DFT results

According to r²SCAN+U, γ′-V2O5 (Pnma) (metal: Li, start: crystal) (remark: the crystal is unstable) has a reduction limit against Li of 3.74 V. At the r²SCAN+rVV10 level, Hg4Ge23 (Pm-3n) shows a volume of 22.2 Å³/atom. At the r²SCAN+rVV10 level, TlIn2Ga2O6(AsO4) (R-3) shows an energy above competing phases of 96 meV/atom and a cohesive energy of 4.46 eV/atom. At the r²SCAN+rVV10 level, In6AlAs7 (R3) shows a shear modulus of 31 GPa and a Young's modulus of 79 GPa. At the DFT-r2SCAN level, Y3C4 (P4/mnc) shows an elongation of the equilibrium shape of 1.25, a flatness of the equilibrium shape of 1, a share of the equilibrium shape on its main form of face of 42 %, a mean surface energy of the equilibrium shape of 1.35 J/m², a formation energy of a 5 nm particle of -0.308 eV per atom and a sphericity of the equilibrium shape of 0.91. According to DFT (LDA), ErRu3Si2 (Imma) (compare: mixture) (remark: 4f levels left out) has a computed band gap in LDA of 0.00 eV. At the DFT-r2SCAN level, a (10-11) slab of YPtAs (P-6m2) shows a surface energy of 1.04 J/m2. At the r²SCAN+rVV10 level, CaMgSn2N4 (R-3m) shows a shear modulus of 118 GPa and a Young's modulus of 288 GPa. At the DFT-r2SCAN level, a (0001) slab of Y2Zr5N8 (R-3m) shows a surface energy of 0.73 J/m2. At the r²SCAN+rVV10 level, a neutral Te-site vacancy in Mg2Cd3TeSe4 (I-4m2) (at the Te-rich extreme) shows a formation energy of 3.67 eV. According to DFT-r2SCAN, Mn2FeB2 (P4/mbm) has a bulk modulus of 222 GPa. At the DFT-r2SCAN level, a neutral Zn-site vacancy in Ni5PtZn2 (I4/mmm) shows a change of the net moment by a vacancy of 0.81 μB. At the r²SCAN+rVV10 level, Ag8Te (P4/nmm) shows a shear modulus of 21 GPa and a Young's modulus of 59 GPa. According to DFT (LDA), CsSeS (P-1) has a computed least direct gap of 0.86 eV. According to r²SCAN+rVV10, the (001) surface of CsSc3O2N2 (P21/m) has a work function of 1.78 eV. According to DFT-r2SCAN, TiTaS (Pmm2) has a magnetic moment of 0.00 μB/atom. According to DFT-HSE06, BeSiN2 (beryllium silicon nitride) (Pca2_1) has a volume of 8.3 Å³/atom. Measurements on BeSiN2 (Pna21) find a volume of 8.36 Å³/atom (diffraction). According to r²SCAN+U, NiVO3 (P-1) has a volume of 9.8 Å³/atom. At the DFT-r2SCAN level, Ra2HfTiO6 (Fm-3m) shows a bulk modulus of 171 GPa. At the r²SCAN+rVV10 level, the (102) surface of PtS (P42/mmc) (remark: may be polar) shows a surface energy of 1.40 J/m2. At the r²SCAN+rVV10 level, Mg11CdZn12O24 (P-3m1) shows a computed band gap of 2.58 eV. According to r²SCAN+D4, GaTa52Se27 (P1) has a volume of 20.4 Å³/atom. According to r²SCAN+rVV10, a (100) slab of Zn4In3GaAs4Te4 (Cm) has a surface energy of 0.42 J/m2. At the DFT-r2SCAN level, FeSi64 (P-43m) shows a formation energy of 0.02 eV/atom. According to the study of a defect (r²SCAN+rVV10, against HSE06's band edges), a H interstitial in BSe (boron monoselenide) (R3m) has a defect's formation energy in mid-gap, under the growth that favours it of 2.17 eV. According to DFT-r2SCAN, Na5AlO4 (P21/m) has a magnetic moment of 0.00 μB/atom. At the DFT-r2SCAN level, Th8Au9In7 (F-43m) shows a volume of 27.1 Å³/atom. According to DFT-r2SCAN, BiAlF6 (R-3) has a bulk modulus of 102 GPa. At the HSE06+D3 level, Cs4Zn3As2S2 (Pccm) shows a formation energy of -0.84 eV/atom. At the DFT-r2SCAN level, KBa2Mo2ReO12 (C2/c) shows a density of 4.87 g/cm³, an energy above competing phases of 6 meV/atom and a cohesive energy of 5.73 eV/atom. According to DFT-r2SCAN, Rb2Ti(IO3)6 (R-3) has a depth of the self-trapped electron's level of 1.46 eV, an electron self-trapping energy of 0.65 eV and a depth of the level of an electron self-trapped on Ti of 1.46 eV. At the r²SCAN+rVV10 level, a (201) slab of MoRe16OsAs42 (Cm) shows a surface energy of 1.29 J/m2.